Simulation summary

[r2SCAN] K₃NiO₈V₂ in P3̄m1: largest on-site spin moment = 1.900 Bohr magnetons
[r2SCAN] Ag in Fm-3m: density of electronic states g(E) within roughly 0.2 eV on either side of the Fermi level = 0.259 states/eV per atom, mean carrier speed at the Fermi energy = 14.68 10⁵ m/s
[PBEsol] Ag₂Au₃Sn in C2/m: V/N = 18 Å³/atom
[PBEsol] V2Te3 in R-3, +2% biaxial strain in the (0001) plane: density of electronic states g(E) within roughly 0.2 eV on either side of the Fermi level = 1.010 states/eV per atom, spin polarization near E_F = 89.28 %, largest on-site spin moment = 2.060 Bohr magnetons
[PBEsol] AlB₂N₂P in P3m1: electron effective mass m* = 0.40 m0
[r2SCAN] Cl₃CsPb in Pnma: calculated E_g^dir = 3.899 eV
[HSEsol] AgGaSSe, nanosheet, lattice parameters set to InGaSSe values (remark: doubtful: this k-mesh is coarse for a metal): electron work function = 5.6 eV
[PBEsol] CHf₂N in C2/m: d_min(C–first shell) = 2.221 Å, longest C bond length in the first coordination shell = 2.298 Å
[PBEsol] AlGaN₂ in Pm: V/N = 9 Å³/atom
[r2SCAN] Na3AlP2 in C2/c, -4.5% biaxial strain in the (001) plane, other dimensions held: electron effective mass m* = 0.49 m0
[r2SCAN] baddeleyite-type O₂Ti in P2₁/c: V/N = 10 Å³/atom; vs expt.: volume 8.68 Å³/atom (diffraction)
[PBEsol] LuO₈Si₂Ta in I4̄m2: bulk modulus B = 222 GPa
[PBE] O₄Sn₃Zn in P4/mmm: formation enthalpy = -1.0 eV atom⁻¹
[GW (G0W0@PBE)] C₂K₂Pt in P3̄m1, +4.5% isotropic strain within the (112̄0) plane: calculated bandgap energy = 1.9 eV
[LDA] SSeSn in P1, +1% isotropic strain within the (001) plane: electron effective mass m* = 0.27 m0
[HSE06@PBE] GaIn₃SSe₃, nanosheet, ε_biax = +1.5% in plane: calculated bandgap energy = 2.2 eV
[HSE06@PBE] GeN₈Si₅ in Pm, uniaxially strained by +2% along [010], zero transverse strain: calculated bandgap energy = 5.2 eV
[SevenNet-0 (machine-learned potential)] PtTi₄Zn in C2/m (remark: without LO-TO splitting): highest optical phonon frequency at Γ = 218 cm^-1
[PBE] FeNi₂O₄ in Fd3̄m, (001) biaxial strain, ε_∥ = +1.5%, ε_⊥ = 0 (remark: doubtful): density of electronic states g(E) within roughly 0.4 eV on either side of the Fermi level = 0.846 states/eV per atom, strain energy = 5.166 meV per atom, average in-plane normal stress (+ tensile, − compressive) = 6.088 GPa
[PBE+U] Mn₉O₁₆Zn₃ in C2: largest on-site spin moment = 4.560 Bohr magnetons
[LDA] GeSiTi₂ in Pmmm, +0.8% strain applied along the [100] axis: calculated bandgap energy = 0.0 eV
[PBE] CCrN₂Ti₂ in P3̄m1: density = 5.455 g cm⁻³, average nearest-neighbor distance = 2.109 Å, lattice parameter a = 3.019 Å, unit cell dimension c = 7.242 Å, avg. NN distance at the Cr site (6 neighbors) = 2.081 Å
[HSE06] LaO₄Ta in Cmmm: calculated bandgap energy = 3.9 eV
[PBE+D3(BJ)] S₅Se₃W₄ in P3m1, -3% isotropic strain within the (0001) plane: ε_zz (z normal to the (0001) plane) = 1.065 %